DFT results

With rev-vdW-DF2, we obtain for Re4S3Se5 (P3m1, No. 156) a volume of 19.0 Å³ per atom. With PET-OMat-S (machine-learned potential), we obtain for IrNi7Si8 (Cm) (at 6 GPa) (remark: doubtful: it relaxed to a cell whose proportions differ from the given one's by over 8%) a volume of 12.0 Å³ per atom. With PET-OMAD-S (machine-learned potential), we obtain for In3AlAsSb3 (Pmm2) a volume of 31.5 Å³ per atom. With PBEsol+D3, we obtain for 4H-CdI2 (P63mc) a volume of 34.3 Å³ per atom. In the lab, CdI2 (P3m1) shows a volume of 35.45 Å³/atom (diffraction). Calculations on Li2NbBiO6 (R-3) (-3% biaxial strain in the (11-20) plane) with DFT (PBEsol) yield a volume of 10.8 Å³ per atom. With DFT (PBE), we obtain for InGaSb2 (P3m1, No. 156) (+1% uniaxial strain along [1-100]) a volume of 33.4 Å³ per atom. With DFT (PBEsol), we obtain for Al2InGaO6 (P-6m2) a volume of 10.9 Å³ per atom. With DFT (PBEsol), we obtain for Sr2PdO3 (Immm, No. 71) (+2% uniaxial strain along [001]) a volume of 15.0 Å³ per atom. As measured, unstrained Sr2PdO3 (Immm) has a volume of 15.10 Å³/atom (diffraction). Calculations on Ga2B2PSb3 (R3m) with DFT (PBEsol) yield a volume of 20.9 Å³ per atom. With DFT (PBEsol), we obtain for WMoN2 (P-6m2) (P-6m2 order with 62% unlike pairs) a volume of 10.1 Å³ per atom. With DFT (PBEsol), we obtain for NaMnAs (P4/nmm, No. 129) (+2.4% biaxial strain in the (110) plane) a volume of 19.7 Å³ per atom. As measured, unstrained NaMnAs (P4/nmm) has a volume of 20.87 Å³/atom (diffraction). Calculations on Pd4S5F3 (Imm2, No. 44) (at 6 GPa) with DFT (PBE) yield a volume of 16.1 Å³ per atom. With RPBE, we obtain for Bi2O2Se (I4/mmm) a volume of 19.6 Å³ per atom. In experiments on Bi2O2Se (I4/mmm), the volume is 18.49 Å³/atom (diffraction). Calculations on 8H-zinc(II) sulfide (P63mc, No. 186) (+1.5% uniaxial strain along [0001]) with SevenNet-0 (machine-learned potential) yield a volume of 20.4 Å³ per atom. Measurements on unstrained ZnS (8-layer polytype, P63mc) find a volume of 19.71 Å³/atom (diffraction). Calculations on PbSnSSe (Pmm2, No. 25) (-1.5% biaxial strain in the (001) plane) with r2SCAN meta-GGA yield a volume of 27.1 Å³ per atom. With DFT-LDA, we obtain for InGaSe2 (P-3m1, No. 164) (+2.4% biaxial strain in the (0001) plane) a volume of 26.4 Å³ per atom.